Computed values

PBEsol gives the (10$\bar{1}$0) surface plane of Pd$_{3}$PtTe$_{8}$ [P$\bar{3}$m1] (10.5 Å slab) a vacuum work function of 4.9 eV.
r2SCAN predicts that Ti substituting for Lu (site 2 of 3) in YLuO3 [Cm] (1 in 6) has a total spin magnetic moment of the cell of 1 μB and a largest atomic spin magnetic moment of 0.744 μB.
HSE06 predicts that the (110) surface of Rh5Ni [P4/mmm] (5.7 Å film) has a computed energy band gap of 0.0 eV.
LDA gives InRuSc [P$\bar{6}$2m] an electronic density of states near the Fermi level (within about 0.2 eV) of 0.825 states/eV per atom.
rev-vdW-DF2 gives the (110) surface plane of Ge$_{2}$NbRu$_{3}$ [P4/mmm] (8.5 Å slab) a computed energy band gap of 0.0 eV.
PET-OMat-S (machine-learned potential) predicts that Co$_{6}$IrNi$_{2}$Pt [Pm] has an atomic volume of 12 Å³ per atom.
PET-OMat-S (machine-learned potential) predicts that the neutral C vacancy (next to 1 Mo and 3 Si) in C$_{8}$MoSi$_{7}$ [I$\bar{4}$m2] (32-site supercell, all Δμ = 0 relative to the elemental phases) has an E$_{form}$ of 1.3 eV.
MACE-MPA-0 (machine-learned potential) gives a neutral Ge antisite on the Si site (site 7 of 7) in GeSi$_{13}$ [P1] (42-atom host supercell, Ge-rich regime) an E$_{form}$ of 0.0 eV.
rVV10 predicts that diindium pentatelluride [C2/m] has a wavenumber of the lowest-lying optical phonon at the Brillouin zone centre (negative if imaginary) of 33.37 cm^-1.
r2SCAN gives the (010) surface plane of Al$_{6}$Co$_{5}$Cu [Cmmm] (12.1 Å slab) (remark: doubtful: the run may have ended in a false, metastable or unconverged electronic or spin state) a magnetization M of 0.2 μ_B/atom.
PET-OMat-S (machine-learned potential) gives IrLa$_{3}$Ni$_{2}$Zn$_{3}$ [P$\bar{6}$] an atomic volume of 20 Å³ per atom.
PET-OMat-S (machine-learned potential) predicts that Al$_{3}$Cu$_{3}$Pt$_{4}$ [P3m1] has a formation energy from the elements of -0.5 eV/atom.
r2SCAN+rVV10 predicts that the neutral Na vacancy (4-fold site) in AuCoNa$_{4}$O$_{5}$ [Cmcm] (44 atoms/cell) has a total spin magnetic moment of the cell of 17 μB and a largest atomic spin magnetic moment of 2.944 μB.
PBEsol predicts that a Zn-on-Fe substitution (next to 4 B, 6 Co, 4 Fe and 1 Ni) in B$_{4}$Co$_{4}$Fe$_{3}$Ni [Amm2] (1/9 substitution) has a lattice parameter a of 6.969 Å, a unit cell dimension b of 4.170 Å, a c-axis lattice parameter of 7.058 Å, an average distance from the dopant site to its 15 nearest neighbors of 2.479 Å and a ΔV$_{atom}$/V$_{atom}$ of 0.721 %.
MS0 gives Ge substituting for Ga in In2GaP3 [Pmn21] (1 in 4) a computed widest DOS gap near the Fermi level E$_{F}$ of 0.822 eV and a computed HOMO-LUMO gap of 0.000 eV.
HSE06+D3(BJ) gives a Sb-on-Se substitution (site 1 of 2) in ordered HfS$_{1.2}$Se$_{0.8}$ [C2/m] (1/12 substitution) a computed widest DOS gap near the Fermi level E$_{F}$ of 0.638 eV and a computed HOMO-LUMO gap of 0.000 eV. When undoped HfS1.2Se0.8 (alloy, CdI2-type layered hexagonal, P-3m1) is measured, the band gap is 1.66 eV (300 K, optical absorption).